{"formula": "Cu", "sg": "Fm-3m", "case": "-1.6% biaxial strain in the (001) plane", "xc": "vdW-DF-cx", "volume per atom [Å^3/atom]": 11.3, "experiment": "unstrained Cu (Fm-3m): volume = 11.81 Å³/atom (diffraction)"}
{"formula": "Heusler VFe2Ga", "xc": "DFT-PBEsol", "remark": "doubtful: the average over energy may be far from the value at the Fermi level itself, and can even change the other way", "DOS within ~0.2 eV of EF [states/eV per atom]": 0.152}
{"formula": "In2BPAs2", "sg": "I-4m2", "xc": "DFT-PBEsol", "remark": "without LO-TO splitting", "highest-frequency Γ mode without LO–TO splitting [cm⁻¹]": 536}
{"formula": "tetragonal TlInSe2", "xc": "DFT-PBEsol", "bulk modulus B [GPa]": 30}
{"formula": "Pt2Al3", "sg": "P-3m1, no. 164", "xc": "MEAM (force field)", "volume per atom [Å^3/atom]": 16.2}
{"formula": "TiGe3", "sg": "I4/mmm, no. 139", "xc": "rev-vdW-DF2", "formation energy [eV/atom]": -0.11}
{"formula": "2H-SiC", "sg": "P63mc", "case": "+1.2% uniaxial strain along [0001]", "xc": "DFT-PBEsol", "E(ε) − E(0) [meV atom⁻¹]": 2.430, "σ_uniaxial (tensile > 0) [GPa]": 6.302}
{"formula": "TiAgMoAl5", "sg": "P4/mmm, no. 123", "xc": "DFT-PBEsol", "volume per atom [Å^3/atom]": 15.4}
{"formula": "zinc-blende BP", "xc": "DFT-PBE", "volume per atom [Å^3/atom]": 11.8, "experiment": "volume = 11.77 Å³/atom (diffraction)"}
{"formula": "NaHF2", "sg": "I4/mcm, no. 140", "xc": "DFT-PBE", "volume per atom [Å^3/atom]": 10.4, "experiment": "NaHF2 (R-3m): volume = 11.98 Å³/atom (diffraction)"}
{"formula": "ScAlN2", "sg": "R3m", "case": "+0.8% uniaxial strain along [1-100]", "xc": "BLYP", "remark": "doubtful: the k-points may have missed a band edge, or a crossing of bands", "electron effective mass [mₑ]": 1.72}
{"formula": "hcp Re", "sg": "P63/mmc", "case": "-3% biaxial strain in the (10-10) plane", "xc": "DFT-PBEsol", "DOS within ~0.2 eV of EF [states/eV per atom]": 0.872, "direction-averaged Drude plasma frequency [eV]": 7.899, "mean ρ0 × λ over crystal directions [10⁻¹⁶ Ω m²]": 5.319, "E(ε) − E(0) [meV atom⁻¹]": 60.99, "avg. in-plane stress (+ = tension) [GPa]": -23.25}
{"formula": "NaCl-type HfC", "case": "at 16 GPa", "xc": "DFT-PBEsol", "resistivity ρ at 300 K [μΩ·cm]": 11.1, "experiment": "HfC (Fm-3m) at ambient pressure: resistivity = 37 μΩ cm (298 K)"}
{"formula": "cubic AlAs", "case": "(001)-plane biaxial strain: -1.5%", "xc": "MACE-MPA-0 (machine-learned potential)", "E(ε) − E(0) [meV atom⁻¹]": 3.271, "avg. in-plane stress (+ = tension) [GPa]": -1.495}
{"formula": "D022 NbAl3", "case": "+2% uniaxial deformation along [110]", "xc": "WC", "DOS within ~0.2 eV of EF [states/eV per atom]": 0.134}
{"formula": "ZnGeN2", "sg": "R-3m, no. 166", "case": "(0001)-plane biaxial strain: -2.4%", "xc": "PET-MAD-S 1.6+D3(BJ) (machine-learned potential)", "volume per atom [Å^3/atom]": 9.0, "experiment": "unstrained ZnGeN2 (Pna21): volume = 11.40 Å³/atom (diffraction)"}
{"formula": "B2NP", "sg": "P3m1, no. 156", "case": "+1.6% uniaxial deformation along [1-100]", "xc": "HSE06@PBE", "theoretical direct band gap [eV]": 1.647}
{"formula": "Ga2S3", "sg": "R-3c", "xc": "DFT-PBEsol", "electron effective mass [mₑ]": 0.08}
{"formula": "rock-salt TiN", "sg": "Fm-3m", "case": "-3.6% uniaxial strain along [110], other dimensions held", "xc": "GFN1-xTB (tight binding)", "remark": "without LO-TO splitting", "highest-frequency Γ mode without LO–TO splitting [cm⁻¹]": 337}
{"formula": "fluorite-type PtSn2", "sg": "Fm-3m", "xc": "DFT-r2SCAN", "formation energy [eV/atom]": -0.44}
{"formula": "wurtzite ZnS", "xc": "PET-OMAD-S (machine-learned potential)", "formation energy [eV/atom]": -0.83, "experiment": "ZnS (phase not stated): formation enthalpy = -206 kJ/mol (298 K)"}
{"formula": "CsI", "sg": "Fm-3m", "xc": "PET-OMAD-S (machine-learned potential)", "longitudinal wave velocity of the polycrystalline aggregate [km/s]": 1.914, "transverse acoustic velocity vT in polycrystalline form [km/s]": 0.985, "Debye temperature derived from elastic moduli [K]": 86.06, "experiment": "CsI (CsCl structure, Pm-3m): longitudinal speed of sound = 2.212 km/s (polycrystal, derived from elastic constants and density, VRH average), transverse speed of sound = 1.267 km/s (polycrystal, derived from elastic constants and density, VRH average); CsI (Pm-3m): Debye temperature = 124 K (single crystal)"}
{"formula": "Y2C", "sg": "R-3m, no. 166", "xc": "DFT-PBE", "volume per atom [Å^3/atom]": 23.0, "experiment": "volume = 22.71 Å³/atom (diffraction)"}
{"formula": "CaCd2As2", "sg": "P-3m1", "case": "on the lattice of CaCd2Sb2", "xc": "PBE+D3(BJ)", "theoretical band gap Eg [eV]": 0.00}
{"formula": "L1₂-ordered AgPd3", "xc": "PET-OMAD-S (machine-learned potential)", "volume per atom [Å^3/atom]": 15.0}
{"formula": "HfWMoC2", "sg": "R3m, no. 160", "case": "keeping the TiWMoC2 lattice", "xc": "DFT-r2SCAN", "DOS within ~0.2 eV of EF [states/eV per atom]": 0.601, "direction-averaged Drude plasma frequency [eV]": 4.706, "basal-plane Drude plasma energy ħω_p [eV]": 4.302, "Drude plasma energy ħω_p along the c axis [eV]": 5.426, "mean ρ0 × λ over crystal directions [10⁻¹⁶ Ω m²]": 9.235, "resistivity–mean free path product in the basal plane [10⁻¹⁶ Ω m²]": 10.50}
{"formula": "InAl2PAs2", "sg": "I-4m2, no. 119", "xc": "DFT (LDA)", "theoretical direct band gap [eV]": 1.205}
{"formula": "wurtzite ZnTe", "sg": "P63mc, no. 186", "case": "+2.4% uniaxial deformation along [0001]", "xc": "DFT-HSE06", "theoretical direct band gap [eV]": 2.137, "experiment": "ZnTe (P63mc): band gap = 2.3 eV (nanostructure, micro-photoluminescence of single nanowires at room temperature)"}
{"formula": "alpha-Sn", "sg": "Fd-3m, no. 227", "case": "at 6 GPa", "xc": "AM05", "volume per atom [Å^3/atom]": 31.4, "experiment": "Sn (Fd-3m) at ambient pressure: volume = 34.19 Å³/atom (diffraction)"}
{"formula": "marcasite-type FeSe2", "case": "at 2 GPa", "xc": "DFT-PBEsol", "theoretical direct band gap [eV]": 0.924}
{"formula": "scheelite-type BaMoO4", "xc": "DFT-PBEsol", "a-axis length [Å]": 5.576, "lattice parameter c [Å]": 12.61, "mass density [g/cm3]": 5.036, "average nearest-neighbor distance ⟨dNN⟩ [Å]": 1.932, "Mo–neighbour distance averaged over the 4 closest atoms [Å]": 1.776, "experiment": "a = 5.584, c = 12.822 Å (scheelite, tetragonal, 300 K, powder XRD), density = 4.975 g/cm³ (scheelite)"}
{"formula": "K3BrO", "sg": "Pm-3m, no. 221", "case": "keeping the K3AuO lattice", "xc": "HSE06@PBE", "theoretical band gap Eg [eV]": 2.39}